First-principles data

When ScBiAl2O6 [R3] is calculated with MACE-MPA-0 (machine-learned potential), the lowest optical phonon at the zone centre (negative if imaginary) is 142.4 cm⁻¹.
When tetragonal rubidium lanthanum tin oxide (RbLaSn₂O₆) [P4/mmm] is calculated with MACE-MPA-0 (machine-learned potential), the volume is 14.0 Å³ per atom.
When WNb3Se7Te [P3m1] is calculated with PBE+D3(BJ), the volume is 21.4 Å³ per atom.
When Cu2In2S3Se [C2] is calculated with DFT (r2SCAN), the volume is 22.0 Å³ per atom.
We ran DFT (r2SCAN) on MgVAsO6 [Cm] (-0.75% uniaxial strain along [001]) (remark: doubtful) and found that its hole mass (harmonic mean over directions) is 4.269 m_e.
We ran PET-OMat-S (machine-learned potential) on TiNbCo6 [P4/mmm] and found that its shear modulus (Hill average) is 102.7 GPa, its Young's modulus (Hill average) is 263.0 GPa, its elastic constant C11 is 277.3 GPa, its elastic constant C12 is 160.4 GPa, its elastic constant C13 is 160.5 GPa and its elastic constant C33 is 275.3 GPa.
When monoclinic indium copper oxide (InCu₇O₄) [P2/m] (-1.5% uniaxial strain along [001]) is calculated with SevenNet-0+D3(BJ) (machine-learned potential) (remark: doubtful: it relaxed to a cell whose proportions differ from the given one's by over 8%), the volume is 13.1 Å³ per atom.
When trigonal tungsten molybdenum chromium nitride (W₂MoCrN₄) [P3m1] is calculated with DFT (r2SCAN), the lattice constant a is 2.818 Å, the lattice constant c is 22.34 Å, the density is 12.35 g/cm³ and the mean distance to the nearest neighbour is 2.118 Å.
We ran SevenNet-l3i5 (machine-learned potential) on monoclinic hafnium zirconium titanium oxide (HfZr₂TiO₈) [C2/m] and found that its volume is 12.5 Å³ per atom.
When trigonal In₃P₂Sb [P3m1] is calculated with DFT-PBEsol, the volume is 28.3 Å³ per atom.
We ran DFT-PBE on hexagonal chromium nitride (CrN) [P6₃mc] and found that its density of states within about 0.4 eV of the Fermi level is 0.625 states/eV per atom.
We ran PET-OMat-S (machine-learned potential) on orthorhombic Cs₂MgAsI [Ima2] (remark: without LO-TO splitting) and found that its highest zone-center phonon is 327 cm⁻¹.
When monoclinic Hg₄Se₃Te [Cm] is calculated with PET-MAD-S 1.6 (machine-learned potential), the shear modulus (Hill average) is 10.00 GPa, the Young's modulus (Hill average) is 27.85 GPa, the Poisson's ratio (Hill average) is 0.392, the longitudinal speed of sound in a polycrystal is 2.698 km/s, the transverse speed of sound in a polycrystal is 1.135 km/s and the elastic Debye temperature is 121.4 K.
When chalcopyrite-type ZnGeP₂ (+0.5% uniaxial strain along [001]) is calculated with r2SCAN+D3(BJ), the hole mass (harmonic mean over directions) is 0.263 m_e. Measurements on unstrained ZnGeP2 (I-42d) find a hole mass of 0.5 m_e (260 to 430 K, transport).
We ran CHGNet 0.3.0 (machine-learned potential) on monoclinic Mo₂SiGe₃ [Pm] and found that its volume is 15.6 Å³ per atom.
We ran DFT (r2SCAN) on monoclinic tantalum vanadium oxide (TaVO₅) [Pm] (at 15 GPa) and found that its electron effective mass is 1.39 electron masses.
When orthorhombic W₂SSe₃ [Pmn2₁] (-2.25% biaxial strain in the (001) plane, other dimensions held) is calculated with PBE+D3(BJ) (remark: doubtful), the electron effective mass is 0.39 electron masses.
We ran DFT (LDA) on monoclinic Mo₄S₃Te₅ [Cm] (-3.6% uniaxial strain along [010]) and found that its calculated band gap is 0.36 eV.
When Ta2WC3 [C2/m] is calculated with PET-MAD-S 1.6 (machine-learned potential), the volume is 10.8 Å³ per atom.
We ran PBE0@PBE on rhombohedral ZnSiN₂ [R3m] (+1.5% biaxial strain in the (0001) plane, other dimensions held) and found that its calculated smallest direct gap is 2.569 eV.
We ran DFT-PBEsol on stishovite (SiO₂) [P4₂/mnm] (remark: without LO-TO splitting) and found that its highest zone-center phonon is 926 cm⁻¹. Experimentally, SiO2 (P42/mnm) has a highest zone-centre phonon of 967 cm⁻¹ (rutile (stishovite), Raman scattering).
When tetragonal Mg₂SO [P4/mmm] is calculated with TASK, the calculated smallest direct gap is 5.755 eV.
When tetragonal CoAgAl₂ intermetallic [P4/mmm] (on the lattice of CoCuAl2) is calculated with DFT-PBEsol, the density of states within about 0.2 eV of the Fermi level is 0.407 states/eV per atom, the mean Fermi velocity is 5.557 10⁵ m/s and the spin polarisation near the Fermi level is -17.79 %.
We ran DFT (LDA) on hexagonal Mo₂SeTe₃ [P6̄m2] (-1% biaxial strain in the (0001) plane) (remark: doubtful) and found that its hole mass (harmonic mean over directions) is 1.786 m_e.
When W3PtS2Se6 [P3m1] (+2.25% shear strain between [1-100] and [0001]) is calculated with DFT (r2SCAN), the density of states within about 0.4 eV of the Fermi level is 0.216 states/eV per atom.
When trigonal scandium aluminum nitride (ScAlN₂) [P3m1] is calculated with DFT (r2SCAN), the calculated band gap is 3.27 eV.
We ran DFT (r2SCAN) on trigonal In₆PAs₅ [P3m1] (+2.4% biaxial strain in the (0001) plane) and found that its volume is 29.0 Å³ per atom.
We ran EAM (force field) on trigonal PtNiCo₃ intermetallic [P3m1] and found that its volume is 12.7 Å³ per atom.
We ran rev-vdW-DF2 on orthorhombic WMoP₂I₂ [Pmc2₁] (+2% uniaxial strain along [001], other dimensions held) and found that its density of states within about 0.4 eV of the Fermi level is 0.612 states/eV per atom, its energy relative to the unstrained cell is 3.317 meV/atom and its uniaxial stress, positive in tension is 2.442 GPa.
We ran MACE-MPA-0 (machine-learned potential) on tetragonal lead tin ruthenium oxide (Pb₂SnRuO₆) [P4/mmm] (at 9 GPa) and found that its volume is 12.8 Å³ per atom.
When orthorhombic Al₂Se₂ClBr [Pmm2] (+1.2% biaxial strain in the (001) plane) is calculated with PBEsol+D3(BJ), the volume is 21.7 Å³ per atom.
We ran DFT-PBE on Ga3AlP2As2 [Pm] (+0.8% biaxial strain in the (001) plane) and found that its lattice constant a is 5.658 Å, its lattice constant b is 4.008 Å, its lattice constant c is 7.928 Å, its density is 4.137 g/cm³, its mean distance to the nearest neighbour is 2.412 Å and its shortest distance from P to its first shell of neighbours is 2.385 Å.